Calculated properties

Compound; Symmetry; Case; Theory; Result; measured
rock-salt TiN; -; -; PBEsol+SOC; N(E) within ~0.4 eV of E_F 0.414 states/eV per atom; -
HfScB4; Pmmm; -; DFT-r2SCAN; N(E) within ~0.4 eV of E_F 0.182 states/eV per atom; -
Au; Fm-3m, no. 225; -; PBE+SOC; N(E) within ~0.4 eV of E_F 0.312 states/eV per atom; -
PbScS2; P4/mmm, no. 123; -; DFT (LDA); "N(E) within ~0.4 eV of E_F 0.499 states/eV per atom; formation energy referenced to the Fm-3m phases of ScS and PbS 276.9 meV atom⁻¹"; -
Co2HfSi2; I4/mmm, no. 139; -; DFT (LDA); N(E) within ~0.4 eV of E_F 0.525 states/eV per atom; -
TiTaC2; P4/mmm, no. 123; (1,1) superlattice; DFT-r2SCAN; "N(E) within ~0.4 eV of E_F 0.278 states/eV per atom; Drude ħω_p (rms average over x, y and z) 6.430 eV; in-plane Drude plasma frequency 6.423 eV; free-carrier plasma energy in the c direction 6.443 eV; direction-averaged ρλ 9.401 10⁻¹⁶ Ω m²; ρ_0λ within the basal plane 9.471 10⁻¹⁶ Ω m²"; -
face-centered cubic Ir; -; -; PW91; N(E) within ~0.4 eV of E_F 0.996 states/eV per atom; -
Ta; Im-3m, no. 229; -; DFT-r2SCAN; "N(E) within ~0.4 eV of E_F 1.236 states/eV per atom; Drude ħω_p (rms average over x, y and z) 8.870 eV; direction-averaged ρλ 4.322 10⁻¹⁶ Ω m²"; plasma energy = 7.2 eV (295 K, Drude fit)
CdMg5; P-62m, no. 189; -; DFT-PBE; N(E) within ~0.4 eV of E_F 0.344 states/eV per atom; -
PtTe; P4_2/mmc, no. 131; -; DFT (LDA); N(E) within ~0.4 eV of E_F 0.215 states/eV per atom; -
Na; Im-3m; started as I-43d; DFT-PBE; "N(E) within ~0.4 eV of E_F 0.463 states/eV per atom; total energy with respect to the body-centered cubic phase 0.02 meV atom⁻¹"; -
body-centered cubic W; -; -; DFT-PBE; "N(E) within ~0.4 eV of E_F 0.474 states/eV per atom; Voigt–Reuss–Hill shear modulus 148.4 GPa; modulus of elasticity (Hill average) 383.2 GPa; elastic stiffness coefficient c11 513.9 GPa; elastic stiffness coefficient c12 202.2 GPa; elastic stiffness coefficient c44 143.6 GPa"; shear modulus = 161 GPa (approximate value), Young's modulus = 407 GPa (bcc, 298 K), C11 = 501 GPa (bcc), C12 = 204.5 GPa (single crystal, 300 K, adiabatic), C44 = 151 GPa (bcc, single crystal, 298 K)
Pt4Te3S; I-42m; -; DFT-PBEsol; "N(E) within ~0.4 eV of E_F 0.297 states/eV per atom; Voigt–Reuss–Hill shear modulus 16.50 GPa; modulus of elasticity (Hill average) 46.98 GPa; largest normal-mode wavenumber at the simulation cell's Brillouin-zone center 310.4 cm^-1; VRH Poisson's ratio 0.424"; -
bcc Ba; -; -; r2SCAN+D4; N(E) within ~0.4 eV of E_F 1.300 states/eV per atom; -
Al; Fmmm; -; WC; N(E) within ~0.4 eV of E_F 0.386 states/eV per atom; -
TaAl; P4/mmm; -; PBE+SOC; N(E) within ~0.4 eV of E_F 0.412 states/eV per atom; -